DFT results

lead magnesium sulfide PbMg<sub>3</sub>S<sub>4</sub> (R3m, #160), pressurized to 2 GPa; PBE; a-axis length: 4.029 Å; c: 42.30 Å; calculated density: 3.420 g/cm³; nearest-neighbor distance averaged over all atoms: 2.483 Å; shortest Pb–neighbor distance in the first coordination shell: 2.751 Å; maximum first-shell Pb–neighbour separation r<sub>max</sub>: 3.013 Å
indium scandium aluminum oxide InScAl<sub>2</sub>O<sub>6</sub> (Imm2, #44); SevenNet-l3i5 (machine-learned potential); formation enthalpy: -2.69 eV per atom
Cu2InAlO4 (P-3m1); vdW-DF-C09; electron effective mass m*: 0.48 mₑ
gray antimony (Sb), +1% (0001) biaxial strain, out-of-plane dimension fixed; PBEsol; calculated band-gap energy: 0.00 eV; vs experiment: unstrained Sb (amorphous): band gap 0.1 eV
tetragonal ZrO<sub>2</sub>, biaxial ε<sub>∥</sub> = -3%, (100) plane; PBE; V/N: 11.1 A^3/atom; vs experiment: unstrained ZrO2 (P42/nmc): volume 11.13 Å³/atom (diffraction)
Ba2ZrTiO6 (Pmm2), at 3 GPa; PBEsol; V/N: 13.6 A^3/atom
Fe8Co5Pd3 (Cmm2), -1.5% biaxial strain in the (001) plane; PET-OMat-S (machine-learned potential); V/N: 12.3 A^3/atom
1T-TiSe<sub>2</sub>; r2SCAN+rVV10; density of states N(E) averaged over approximately E<sub>F</sub> ± 0.2 eV: 0.197 states/eV per atom; average Fermi velocity: 3.444 10⁵ m/s